face-centered cubic Ru by PBEsol -> cell volume per atom 13.4 Å3/atom; vs measured: Ru (P63/mmc): volume = 13.57 Å³/atom (diffraction)
WMo2Si6 [C222, #21], (001)-oriented surface, film thickness 13.2 Å by PBE -> work function φ 4.31 eV
Co3PdGeSi3 [R3, #146], Sb_Ge, 1 of 4 replaced by PBEsol -> lattice parameter a 6.403 Å, length of lattice vector c 8.070 Å, average distance from the impurity site to the 13 nearest atoms 2.705 Å, atomic volume change ΔΩ/Ω_0 2.025 %
PtNiGeSi [P4mm, #99] by MACE-MPA-0 (machine-learned potential) -> enthalpy of formation -0.36 eV per atom
WS2 [P63/mmc, #194], freestanding sheet, 1 ML by PBE+D3(BJ) -> ionization potential 5.69 eV; vs measured: WS2 (R3m): ionisation energy = 5.74 eV (film, 1 layer)
GaAl [R-3m, #166], Sn_Ga, 1 of 16 replaced by PBEsol -> lattice parameter a 2.901 Å, length of lattice vector c 14.16 Å, average distance from the impurity site to the 12 nearest atoms 2.969 Å, atomic volume change ΔΩ/Ω_0 1.941 %
Ru2GeSi [P21, #4] by PBEsol -> lattice parameter a 4.754 Å, b 4.762 Å, length of lattice vector c 4.769 Å, ρ_calc 9.318 g/cm^3, average nearest-neighbor distance 2.411 Å, ∠(a, c) of the conventional cell 90.95 degrees
GeSb2Te4 [R3m, #160], freestanding sheet, 1 ML by HSE06 (remark: doubtful) -> ionization potential 5.45 eV
KAgSb2S4 [C2, #5] by MACE-MPA-0 (machine-learned potential) -> enthalpy of formation -0.45 eV per atom
Bi2Sb2Se3S3 [Cm, #8] by PBE+D3(BJ) -> cell volume per atom 25.8 Å3/atom
Sb4SeTe5 [C2/m, #12] by r2SCAN+rVV10 (remark: doubtful: it includes the strain energy of another functional's geometry) -> enthalpy of formation -0.16 eV per atom
Ag3Pb [Fm-3m, #225] by rSCAN -> cell volume per atom 20.1 Å3/atom
Ba2SeSO6 [Pm, #6] by MACE-MPA-0+D3(BJ) (machine-learned potential) -> polycrystalline transverse sound velocity 2.326 km/s, θ_D from elastic constants 299.0 K
NaCuO2 [C2/m, #12], Mg_Na, 1 of 12 replaced by PBE -> lattice parameter a 6.574 Å, b 2.781 Å, length of lattice vector c 6.040 Å, average distance from the impurity site to the 6 nearest atoms 2.194 Å, atomic volume change ΔΩ/Ω_0 -2.123 %
Fe4Ni, (100)-oriented film, parent-cubic {211} orientation, thickness of about 12 Å, with replacement of the outermost iron by manganese by PBEsol -> average nearest-neighbor distance 2.392 Å, geometric thickness (center to center of the outermost atoms) 9.889 Å, distance from a substituted site to the nearest host atom in the film 2.413 Å
CaYScTe2Se2 [P2/m, #10] by r²SCAN (remark: doubtful: it includes the strain energy of another functional's geometry) -> enthalpy of formation -1.88 eV per atom
Zr2Au [I4/mmm, #139], (100)-oriented surface, film thickness 8.3 Å by r2SCAN+rVV10 (remark: doubtful: it includes the strain energy of another functional's geometry) -> surface formation energy 2.13 J/m²
BaTaO3 [Pm-3m] by PBEsol -> lattice parameter a 4.073 Å
InGa3Al2P6 [R3, #146], Ga_P[0] (site 3 of 4), 24-atom simulation cell, with respect to the elemental phases by WC (remark: doubtful: it includes the strain energy of another functional's geometry) -> E_form 2.61 eV
rutile TiO2 [P42/mnm], N substituting for O, 1 in 16 by PBE0 (remark: doubtful) -> calculated widest gap in the density of states around E_F 2.914 eV, total magnetic moment per cell 1 Bohr magnetons; vs measured: undoped TiO2 (rutile, P42/mnm): band gap = 3.0 eV (direct)
YAlO3 [R-3c] by PET-OMAD-S (machine-learned potential) -> cell volume per atom 10.1 Å3/atom; vs measured: YAlO3 (P63/mmc): volume = 12.34 Å³/atom (diffraction)
InGaSe2 [P63mc, #186], freestanding sheet, 3 layers thick by PBE+D3(BJ) -> cleavage energy E_cl 0.30 J/m²
δ-NbNi3, (100)-oriented surface, film thickness 6.3 Å by LDA -> calculated band gap 0.00 eV
Na4Li2CdBr8 [I4/mmm] by PBEsol (remark: doubtful) -> hole effective mass (harmonic mean over directions) 1.508 mₑ
CrAu7 [Fm-3m], neutral Au-on-Cr antisite, 32-atom cell, Cr-rich by PBEsol -> E_form -0.73 eV
Ga2BAsSb2 [Imm2, #44], (100)-oriented surface, film thickness 5.9 Å by LDA -> density of electronic states g(E) within roughly 0.2 eV on either side of the Fermi level 0.227 states/eV per atom
Fe [Fm-3m] by PBEsol (remark: doubtful) -> bulk modulus 319 GPa; vs measured: Fe (Im-3m): bulk modulus = 168.3 GPa (300 K)
NaAlO2 [Pna21], (010) surface, 10.6 Å film by HSE06@PBE -> EA 2.37 eV
ZrNbZn2 [Amm2, #38] by MACE-MPA-0 (machine-learned potential) -> enthalpy of formation -0.12 eV per atom
I-Cu2WS4, freestanding sheet, 3 layers thick by PBE -> ionization potential 5.70 eV
FeTaO4 [P21/c, #14], (001)-oriented surface, film thickness 7.6 Å by PBEsol (remark: not the ground state) -> density of electronic states g(E) within roughly 0.2 eV on either side of the Fermi level 0.248 states/eV per atom, spin polarization around the Fermi energy -62.90 %, largest atomic spin magnetic moment 3.796 Bohr magnetons
KI [Immm], Se substituting for I, under -2.25% of biaxial strain in the (110) plane, 1 in 16 by r2SCAN0 -> calculated widest gap in the density of states around E_F 2.917 eV, calculated E_LUMO − E_HOMO 2.757 eV, total magnetic moment per cell 1 Bohr magnetons, largest atomic spin magnetic moment 0.515 Bohr magnetons; vs measured: undoped KI (rocksalt, Fm-3m): band gap = 6.0 eV